Computed values

1. Mg<sub>5</sub>Pd<sub>4</sub>Fe [P4/mmm]: HSE06 hybrid DFT calculated E<sub>g</sub> 0.00 eV
2. platinous sulfide [Fm-3m]: GFN1-xTB (tight binding) calculated E<sub>g</sub> 0.00 eV [experimental value: PtS (P42/mmc): optical gap = 0.8 eV (300 K, direct)]
3. Sn<sub>4</sub>Ta<sub>4</sub>TeSe<sub>3</sub> [I4mm], -1% biaxial strain in the (001) plane: HSE06+D3(BJ) calculated E<sub>g</sub> 0.00 eV
4. MgZrIrCo [P4/nmm]: PBEsol+DMFT calculated E<sub>g</sub> 0.00 eV
5. CdHg<sub>3</sub>S<sub>4</sub> [P-43m], +3% biaxial strain in the (110) plane: HSE06 hybrid DFT calculated E<sub>g</sub> 0.61 eV
6. Ti2NbAl5 [I4/mmm]: HSEsol calculated E<sub>g</sub> 0.00 eV
7. tetragonal SrCuO<sub>2</sub>, -1.5% uniaxial strain along [001]: DFT (PBEsol) calculated E<sub>g</sub> 0.00 eV [experimental value: unstrained SrCuO2 (Cmcm): band gap = 1.42 eV (single crystal, 300 K, polarized absorption)]
8. NiPt [Pmma], at 6 GPa: DFT (PBEsol) calculated E<sub>g</sub> 0.00 eV [experimental value: Pt0.5Ni0.5 (alloy, disordered fcc, Fm-3m) at ambient pressure: band gap = 0 eV (a metal, no gap)]
9. SrGe2I6 [C2/m], +1% biaxial strain in the (001) plane: HSE06 hybrid DFT calculated E<sub>g</sub> 2.92 eV
10. HfSn<sub>2</sub>PtS<sub>8</sub> [P3m1], +2.4% biaxial strain in the (0001) plane: evGW0@PBEsol calculated E<sub>g</sub> 1.28 eV
11. CsRb<sub>2</sub>MnO<sub>4</sub> [I-4]: GW (G0W0 from r2SCAN) calculated E<sub>g</sub> 2.97 eV
12. NaBaZnSb [F-43m], on the lattice of NaBaHgSb: DD-RSH-CAM calculated E<sub>g</sub> 0.97 eV
13. Fr<sub>2</sub>PdF<sub>6</sub> [Fm-3m]: DFT (PBEsol) calculated E<sub>g</sub> 2.19 eV
14. Zn<sub>5</sub>SeTe<sub>4</sub> [Cm], +3% uniaxial strain along [001]: evGW0@r2SCAN calculated E<sub>g</sub> 2.26 eV
15. TaMoS2Se2, sheet, +1% uniaxial strain along a shortest lattice vector: r2SCAN meta-GGA calculated E<sub>g</sub> 0.00 eV
16. Fe2NiB [I-4], +0.5% uniaxial strain along [001]: HSE06 hybrid DFT calculated E<sub>g</sub> 0.00 eV